| formula | symmetry | theory | calculated band-gap energy [eV] | lab value |
|---|---|---|---|---|
| cubic LiScIn2Cl6 (lithium scandium indium chloride) | No. 225 | hybrid DFT (HSE06) | 4.2 | - |
| cubic Ba2ZrTiO6 (barium zirconium titanium oxide) | No. 225 | hybrid DFT (HSE06) | 3.9 | Ba2ZrTiO6 (alloy, Pm-3m): band gap 3.3 eV (diffuse reflectance) |